orthorhombic ordered BiSI₀.₅Cl₀.₅ [Pmn2₁]
functional: GLLB-SC
remark: doubtful
CBM effective mass: 0.46 m0

monoclinic InGa₅P₃As₃ [Pm], S at the P position (SP) (next to 3 Ga and 1 In), substituted fraction x = 1/6
functional: DFT (PBEsol)
unit cell dimension a: 6.935 Å
unit-cell edge length b: 4.004 Å
lattice parameter c: 9.745 Å
average of the 4 shortest interatomic distances from the doping site: 2.512 Å
ΔV/V (per-atom volumes): 1.489 %

trigonal Ti₂TaWN₄ [P3m1], O at the N position (ON) (next to 3 Ti and 3 W), substituted fraction x = 1/16
functional: WC
mean density of states in a window of roughly ±0.4 eV centred on E_F: 0.387 states/eV per atom

trigonal SnSi₅C₆ [P3m1], neutral missing C atom (VC) (site 3 of 6), 36-atom host supercell
functional: r2SCAN meta-GGA
calculated highest occupied to lowest unoccupied eigenvalue gap: 0.000 eV

trigonal Ga₂NAs [P3m1], (11-20) facet, slab thickness = 3.6 Å
functional: PET-OMAD-S (machine-learned potential)
specific surface energy: 0.16 J/m²

monoclinic InAl₅ [C2/m]
functional: MACE-MPA-0 (machine-learned potential)
enthalpy of formation: 0.11 eV atom⁻¹

rhombohedral Zr₂CSe [R-3m], (11-20) facet, slab thickness = 6.9 Å
functional: PET-MAD-S 1.6 (machine-learned potential)
specific surface energy: 2.03 J/m²

orthorhombic W₅Mo [Cmmm]
functional: DFT-LDA
mean density of states in a window of roughly ±0.4 eV centred on E_F: 0.521 states/eV per atom

triclinic Sc₆YGaN₈ [P-1]
functional: LAK
remark: doubtful: it includes the strain energy of another functional's geometry
enthalpy of mixing ΔH_mix from the C2/m end members Sc₃YN₄ and Sc₃GaN₄: 21.68 meV per atom

hcp zinc, (0001) facet, slab thickness = 12.4 Å
functional: DFT (PBEsol)
work function φ: 4.24 eV
expt.: work function 4.4 eV (single crystal, (0001) face, photoemission)

ordered Sc₀.₅In₀.₅N, (010)-oriented slab, ca. 9 Å thick
functional: DFT (PBE)
calculated minimum direct band gap: 1.913 eV

orthorhombic Ti₂Pd₃ [Cmcm], (001) facet, slab thickness = 9.3 Å
functional: rev-vdW-DF2
mean density of states in a window of roughly ±0.2 eV centred on E_F: 0.958 states/eV per atom

GaAl6N7 [R3m]
functional: r2SCAN meta-GGA
calculated largest gap near E_F: 3.413 eV
calculated highest occupied to lowest unoccupied eigenvalue gap: 3.413 eV

TeI, Se substituting for I (2-fold site) in a sheet, 1 in 16
functional: PBE+D3(BJ)
unit cell dimension a: 7.974 Å
unit-cell edge length b: 9.816 Å
out-of-plane distance between the outermost atoms: 5.034 Å
average of the 2 shortest interatomic distances from the doping site: 2.735 Å
areal strain based on area per atom: -1.469 %

2H-tantalum(IV) sulfide, 2D form, 3L
functional: DFT (PBE)
work function φ: 5.99 eV
expt.: TaS2 (P63/mmc): work function 5.6 eV

monoclinic ordered Ta₀.₅Nb₁.₅O₅ [Cm]
functional: DFT (PBE)
remark: doubtful: it includes the strain energy of another functional's geometry
enthalpy of formation: -2.58 eV atom⁻¹